| crystal | symmetry | system | experiment | theory | remark | result |
|---|---|---|---|---|---|---|
| HgCdIn4Se8 | F-43m | temperature: 600, bands: hse06, carriers: holes, doping: 19 | - | phonons at Γ and the response to a field (r2SCAN) | - | static dielectric constant εs (AMSET input) 18.1; effective POP energy 21 meV |
| Sc2Tc3Si | R-3m | spin-orbit: if heavy | - | r2SCAN | - | Allen-Dynes logarithmic average frequency ωln (r2SCAN, any SOC correction included) 20.0 meV; London magnetic penetration depth of the defect-free crystal 49 nm; ξ0 (clean limit, r2SCAN + any SOC correction) 1281 nm; λ⟨ω²⟩ (r2SCAN, with any SOC correction) 210 meV² |
| V6GaAs | F4132 | - | - | anisotropic Eliashberg theory in r2SCAN | - | anisotropic Eliashberg Tc (r2SCAN) 22.1 K |
| Ba3Cu2O6 | Cmmm | - | - | HSE06+D3 | - | net magnetization 0.00 μ_B/atom |
| Hf3GeN | Cmcm | spin-orbit: if heavy | - | the bands' velocities (r2SCAN, with PBEsol's spin-orbit correction) | - | plasma frequency (r2SCAN, with any SOC correction) 3.27 eV |
| TiGeF6 | Cc | - | - | r2SCAN | - | average volume per atom 14.6 Å³/atom |
| AgCuHgSiTe4 | I-4 | - | - | r2SCAN+rVV10 | - | shear modulus μ 18 GPa; Young modulus 49 GPa |
| Hf4SeS3 | P-6m2 | - | - | r2SCAN | - | E_f -1.59 eV atom⁻¹ |
| Ba3Hf2O7 | I4/mmm | - | - | r2SCAN | - | optical permittivity ε_opt 4.16; lowest optical phonon frequency at Γ 64 cm-1; max. Gamma-point phonon frequency (incl. LO/TO splitting) 685 cm-1; average polar-mode frequency ⟨ω⟩ 149 cm-1 |
| LiGaAl2SnAs4 | P3m1 | - | - | r2SCAN | - | crystallographic density Dx 4.31 g cm⁻³; atomization energy per atom 3.41 eV atom⁻¹ |
| Pb2PoTe | I41/amd | - | - | HSE06 | - | computed direct gap Eg^dir 0.87 eV |
| FeSi-type RuSi | P213 | - | - | strained cells' levels (r2SCAN, without spin-orbit coupling) | - | valence-band deformation potential 1.4 eV |
| CsNaGd2S4 | R-3m | temperature: 300 | - | Boltzmann equation in r2SCAN+rVV10 | - | r2SCAN BTE mode-averaged phonon linewidth normalized by frequency at 300 K 1.78 %; fraction of the phonon thermal conductivity carried by interband tunneling at 300 K (r2SCAN BTE) 2.59 % |
| SrTa2O6 | Amm2 | - | - | r2SCAN | - | net magnetization 0.00 μ_B/atom |
| Cu2ZnGe5P8 | C2 | - | - | r2SCAN+rVV10 | - | E_f -0.17 eV atom⁻¹ |
| Mg2TiS4 | Imma | - | - | rev-vdW-DF2 | - | average volume per atom 20.2 Å³/atom |
| ScRu2Sb | Fm-3m | - | - | PBEsol | - | E_f -0.60 eV atom⁻¹ |
| GeNbSbO6 | P3 | - | - | r2SCAN+rVV10 with the gap of HSE06, with independent particles | - | imaginary part of the film's refractive index at 193 nm 1.37; optical constant n of the film at a wavelength of 193 nm 2.35 |
| LaBi2Te4I | P3m1 | - | - | optB86b-vdW | - | E_f -0.67 eV atom⁻¹ |
| tin(IV) sulfide | Fd-3m | - | SnS2 (P-3m1): smallest direct gap = 2.88 eV (optical measurement); SnS2 (hexagonal, P-3m1): density = 4.5 g/cm³ | HSE06 | - | computed direct gap Eg^dir 2.27 eV; crystallographic density Dx 4.29 g cm⁻³; energy relative to competing phases 10 meV/atom |
| Ca2SnGeTe4 | Cm | - | - | G₀W₀@r2SCAN (with r2SCAN's spin-orbit coupling added) | - | computed minimum direct band gap (G0W0+SOC) 0.70 eV; computed difference between the direct and fundamental band gaps (G0W0+SOC) 0.00 eV |
| AlGe2Si2As | P3m1 | - | - | HSEsol | - | net magnetization 0.00 μ_B/atom |
| SnGeO4 | Cmmm | - | - | r2SCAN | - | κph,a (300 K, r2SCAN BTE) 35.41 W/(m·K); lattice contribution to the thermal conductivity along b at 300 K (Boltzmann transport, r2SCAN meta-GGA) 25.78 W/(m·K); r2SCAN BTE lattice thermal conductivity along c at 300 K 38.52 W/(m·K); cutoff MFP giving half of the total lattice thermal conductivity at 300 K by the BTE with the r2SCAN meta-GGA 67.5 nm; isotope-pure κph at T = 300 K, averaged over directions (BTE, r2SCAN) 34.54 W/(m·K); four-phonon scattering rate of heat-carrying phonons normalized to their total rate at 300 K (Boltzmann equation, r2SCAN functional) 4.0 % |
| boron trioxide | Cm | - | - | Boltzmann equation in the hybrid HSE06+D3 | relaxed again to an a axis 10% shorter than its try's | HSE06-BTE average phonon linewidth normalized by frequency at 300 K 16.04 % |
| Ba3SrZr4O12 | P42/nmc | - | - | r2SCAN | - | low-frequency dielectric constant 53.1 |
| copper aluminum sulfide | P-42c | - | CuAlS2 (chalcopyrite, I-42d): band gap = 3.49 eV (direct) | DD-r2SCANH with spin-orbit coupling | - | computed energy gap 3.34 eV |
| Pt4HgZn3(011) slab | Pmmm | - | - | r2SCAN | - | surface energy σ 1.25 J/m² |
| Zr4AsN4Br2 | R-3m | - | - | r2SCAN+rVV10 | - | shear modulus μ 30 GPa; Young modulus 80 GPa |
| Si3C4P | P-43m | - | - | r2SCAN | - | TDDFT reflectance at 58.4 nm 43.8 %; TDDFT reflectance at 30.4 nm 0.88 %; attenuation length at a wavelength of 58.4 nm from time-dependent DFT 8.8 nm; attenuation length at a wavelength of 30.4 nm from time-dependent DFT 47.8 nm |
| Ba2WO4(O2) | P21/c | - | - | r2SCAN+rVV10 | - | crystallographic density Dx 5.74 g cm⁻³; energy relative to competing phases 96 meV/atom; atomization energy per atom 5.92 eV atom⁻¹ |
| TiSi39C40 | Pm | start: r²SCAN, carriers: holes | - | G₀W₀@r2SCAN, with spin-orbit coupling where it matters, at 300 K | - | hole DOS effective mass (G0W0) 1.82 m_e |
| Y5SnS4 | I4/m | - | - | r2SCAN+rVV10 | - | ωp,mid/ωp,max (principal values) 0.88; solar absorptance of a flat surface 49 %; visible light transmission (VLT) at 10 nm film thickness 55 %; localised surface plasmon Q factor (−ε1/ε2) for 633 nm light 0.00; R(633 nm) 26 %; variation of reflectance R with polarisation at 633 nm 5 points |